DFT results

r²SCAN predicts that rhombohedral Zr3O [R-3c] has a Drude plasma frequency calculated with r2SCAN of 2.13 eV, a line resistivity at 8 nm linewidth and 300 K (square cross-section, r2SCAN) of 54.9 micro-ohm cm, a phonon-limited resistivity at 77 K from the Ziman formula (r2SCAN) of 8.17 micro-ohm cm, a r2SCAN phonon-limited TCR at room temperature of 0.37 % per K, a Drude mean free time of electrons at room temperature from the r2SCAN functional of 18.7 fs and an electrical resistivity anisotropy ratio (max/min) of 2.30.
r2SCAN+D4 gives orthorhombic BiRhS [Pca21] an effective mass of electrons of 0.49 m₀.
r2SCAN+rVV10 predicts that Cs2Pd3Te4 [Fmmm] has a minimum optical vibrational frequency of 43 cm^-1 and a frequency of the highest optical mode at the Γ point (LO–TO splitting included) of 213 cm^-1.
r2SCAN+rVV10 gives Na3ScBr6 [C2] a net magnetization of 0.0 μB/atom.
HSE06 predicts that monoclinic Zr2HS3Br3 [Cm] has a theoretical band gap of 2.0 eV.
PBEsol gives rhombohedral Mg3Ti4C3O4 [R-3m] a density of 4.45 g/cm^3 and a Fermi-level density of states of 0.15 per eV per atom.
r2SCAN+U gives orthorhombic Ni3CoO4 [Cmmm] an atomic volume of 9 Å^3/atom.
r2SCAN+rVV10 predicts that rhombohedral NaTlO [R3m] has a theoretical band gap of 1.3 eV.
r²SCAN gives monoclinic NaBiP2Se6 [Pc] a theoretical band gap of 1.4 eV.
In experiments on SrAlSiH (P3m1), the optical gap is 0.63 eV (at an unstated temperature, by optical absorption). DD-r2SCANH with spin-orbit coupling predicts that SrAlSiH [P3m1] has a theoretical band gap of 1.2 eV.
r²SCAN gives LaCd2SbO6 [P42/n] a ΔE vs. competing phases of 9 meV atom⁻¹.
HSE06 predicts that orthorhombic Ba(OH)F [Pmn21] has a theoretical minimum direct energy gap of 6.25 eV.
r2SCAN+rVV10 with independent particles and HSE06's gap, at 589 nm predicts that triclinic KGa2I3Br4 [P1] (gap: HSE06, wavelength: 589, thickness: 500) has a n at 589 nm (for ħω < direct Eg) of 1.98 and a Δn at 589 nm (for hν < direct Eg) of 0.078.
r²SCAN gives trigonal NiSi4 [P-3m1] a formation enthalpy of -0.1 eV atom⁻¹.
PBEsol gives Ba2LaSbO6 [R-3] an atomic volume of 16 Å^3/atom.
r2SCAN+D4 gives BiCl [C2/m] a net magnetization of 0.0 μB/atom.